Simulation summary

Formula, Symmetry, Case, Theory, Remark, Result, expt.
hexagonal La2O3, P-3m1, "(10-11) surface, 5.9 Å film", HISS+SOC, -, theoretical smallest direct gap 3.304 eV, "La2O3 (C-form, Ia-3): optical gap 5.6 eV (film, onset of strong absorption, UV absorption edge)"
ordered Ba0.75Sr0.25SbH, "P1, No. 1", -, DFT-LDA, doubtful: the gap is so narrow that the bands may be crossed or inverted, theoretical band-gap energy 0.11 eV, -
Ti2Pt3S5Se5, Cm, "sheet, 1 layer", HISS, doubtful: this k-mesh is coarse for a metal, electron affinity (EA) 4.94 eV, -
MgAl2GeO6, C2/c, "(010) surface, 10.2 Å film", GGA-PBEsol, -, average nearest-neighbor distance ⟨dNN⟩ 1.810 Å; vertical distance between the film's topmost and bottommost nuclei 8.623 Å; min. internuclear distance 1.765 Å, -
V3Cr, P4/mmm, "Ti substituting for V (14-fold site), 1 in 24", HISS, -, density of states N(E) averaged over approximately EF ± 0.4 eV 0.737 states/eV per atom, -
ordered Hf0.5Ti0.5MoWO9, "I4mm, No. 107", -, HSE, doubtful: the cell and its end members may not have kept one structure, excess enthalpy over a mechanical mixture of P4mm TiMoWO9 and P4mm HfMoWO9 -40.14 meV/atom, -
monoclinic dicopper tin trisulfide, -, -, GGA-PBEsol, -, volume 19.6 Å³/atom, volume 20.11 Å³/atom (diffraction)
CaPt4Ga6, "P-6m2, No. 187", "Ga-site Si (5-fold site), 1 in every 18 substituted", r²SCAN+SOC, doubtful: it includes the strain energy of another functional's geometry, substitutional energy 0.01 eV, -
AlB2-type zirconium diboride, -, "B-site P, 1 in every 16 substituted", r²SCAN, -, substitutional energy 2.18 eV, -
PdAu3Al4, "Cc, No. 9", -, r²SCAN, -, theoretical band-gap energy 0.00 eV, -
CoIn2, I4/mcm, "(101) surface, 6.3 Å film", PBEsol+SOC, "doubtful: the cells may differ in a second way, such as a distortion that only some of them made, so their differences needn't come from the stated change", magnetic moment per atom 0.04 μ_B/atom, -
InAl3PAs3, R3m, "(11-20) surface, 10.1 Å film", PET-OMAD-S (machine-learned potential), -, specific surface energy 0.75 J m⁻², -
PdNiSn4, "P4/mmm, No. 123", "(101) face, 14.6 Å slab", r²SCAN, -, electron work function 4.31 eV, -
IrCo7, Fm-3m, "Cu substituting for Co (next to 12 Co), 1 in 28", GGA-PBEsol, -, lattice constant a 7.058 Å; mean dopant–neighbour distance over the 12 closest atoms 2.513 Å; change in average atomic volume 0.187 %, -
niobium, "Cccm, No. 66", "(001) face, 21.6 Å slab", HSE, -, theoretical band-gap energy 0.00 eV, "bulk Nb (Im-3m): band gap 0 eV (a metal, no gap)"
Pt3Cu2, "P4/m, No. 83", "(110) face, 17.2 Å slab", r²SCAN, -, specific surface energy 2.05 J m⁻², -
MoCo8, I4/mmm, "(101) surface, 12.7 Å film", r²SCAN, doubtful, magnetic moment per atom 1.44 μ_B/atom, -
Au3Sn2Ge2, C2/m, "(001) surface, 12.5 Å film", r²SCAN, -, specific surface energy 0.82 J m⁻², -
Zr2S3, R-3, -, r²SCAN, -, density of states N(E) averaged over approximately EF ± 0.4 eV 0.418 states/eV per atom, -
ZnCdHg4Se2Te4, "C2, No. 5", -, AM05, -, effective mass of electrons 0.29 m_0, -
CrIr5, -, "thin (10-10)-oriented layer, thickness ≈ 12 Å, indexed as {11-20} in the underlying hexagonal cell, Ni substituted for the outermost Ir", GGA-PBEsol, -, electron work function 4.84 eV, -
BaIrIn4, "Pmma, No. 51", "In-site Ga (next to 2 Ir), 1 in every 16 substituted", GGA-PBEsol, -, substitutional energy -0.42 eV, -
Cu3AgAu4O8, "Pm, No. 6", -, rev-vdW-DF2, -, avg. distance from Ag to its 2 NNs 2.076 Å; avg. distance from Cu to its 2 NNs 1.875 Å, -
La9In3C2, "P-3m1, No. 164", "neutral vacant C site, 28-atom supercell, elemental reference states", PET-OMAD-S (machine-learned potential), -, defect formation energy 0.44 eV, -